Simulation summary

| compound | symmetry | case | functional | remark | result | measured |
|---|---|---|---|---|---|---|
| monoclinic AuZn<sub>5</sub> | P2<sub>1</sub>/m | (010) biaxial strain, ε = -2.25% | PBEsol | - | volume 14.4 Å³/atom | - |
| trigonal CdPb<sub>3</sub>Zn<sub>4</sub>Se<sub>8</sub> | P3m1 | - | PET-OMAD-S (machine-learned potential) | without LO-TO splitting | highest zone-center phonon 216 cm-1 | - |
| orthorhombic Ti<sub>4</sub>Si<sub>3</sub>O | Cmmm | - | HSE06 | - | lowest optical phonon at the zone centre (negative if imaginary) -132.9 cm⁻¹ | - |
| monoclinic Al<sub>2</sub>Ga<sub>2</sub>SnO<sub>8</sub> | C2/m | - | evGW0@r²SCAN | - | theoretical band gap 5.59 eV | - |
| triclinic C<sub>10</sub>H<sub>4</sub>Cl<sub>2</sub>N<sub>2</sub>S | P-1 | at 1.5 GPa | B1WC | - | theoretical smallest direct gap 2.322 eV | - |
| α-nickel molybdate | - | (100) biaxial strain, ε = +2.4% | B3PW91 | - | largest spin moment on one atom 1.710 μB | unstrained NiMoO4 (C2/m): ordered moment 1.45 μB (for Ni, 1.5 K, neutron powder diffraction) |
| orthorhombic BeCu<sub>2</sub>ZrS<sub>4</sub> | Ama2 | - | PET-MAD-S 1.6 (machine-learned potential) | - | shear modulus (Hill average) 33.75 GPa; Young's modulus (Hill average) 89.94 GPa; highest zone-centre vibration of the computed cell 555.8 cm⁻¹; energy relative to the I-42m order -27.96 meV/atom; Poisson's ratio (Hill average) 0.332; longitudinal speed of sound in a polycrystal 5.700 km/s | - |
| Sr2Pd3MgBi4 | P-4m2 | - | r2SCAN | doubtful | density of states within about 0.2 eV of the Fermi level 0.333 states/eV per atom | - |
| trigonal CdNi<sub>2</sub>Br<sub>6</sub> | P-31m | - | G0W0+BSE | - | binding energy of the lowest direct exciton 3.140 eV; energy of the lowest bright exciton 4.784 eV | - |
| Au2Pb | Fd-3m | -1.5% biaxial strain in the (001) plane, other dimensions held | LDA | - | lowest optical phonon at the zone centre (negative if imaginary) -38.81 cm⁻¹ | - |
| Mg2GeO4 | Fd-3m | - | r2SCAN | - | elastic constant C44 125.4 GPa; Poisson's ratio (Hill average) 0.249; longitudinal speed of sound in a polycrystal 8.645 km/s; transverse speed of sound in a polycrystal 4.999 km/s; elastic Debye temperature 766.9 K | C44 126 GPa (spinel, single crystal, 298 K), longitudinal speed of sound 8.54 km/s (spinel, polycrystal), transverse speed of sound 4.9 km/s (spinel, polycrystal) |
| orthorhombic HfSiGe<sub>2</sub> | Amm2 | - | WC | - | volume 21.6 Å³/atom | - |
| hexagonal GdCu<sub>2</sub>Al<sub>3</sub> | P6/mmm | - | r2SCAN | - | volume 16.6 Å³/atom | - |
| monoclinic C<sub>14</sub>H<sub>18</sub>Au<sub>2</sub>Cl<sub>4</sub>N<sub>2</sub> | C2/m | (001) biaxial strain, ε = +0.75% | r²SCAN+D3(BJ) | - | volume 11.1 Å³/atom | unstrained C14H18Au2Cl4N2 (C2/m): volume 11.88 Å³/atom (298 K, diffraction) |
| orthorhombic TaCoPtAl<sub>5</sub> | Pmm2 | - | HSE06 | - | theoretical band gap 0.00 eV | - |
| monoclinic Ni<sub>4</sub>Au<sub>2</sub>CuAgPb<sub>8</sub> | C2/m | at 1 GPa | vdW-DF2 | - | density of states within about 0.4 eV of the Fermi level 0.564 states/eV per atom | - |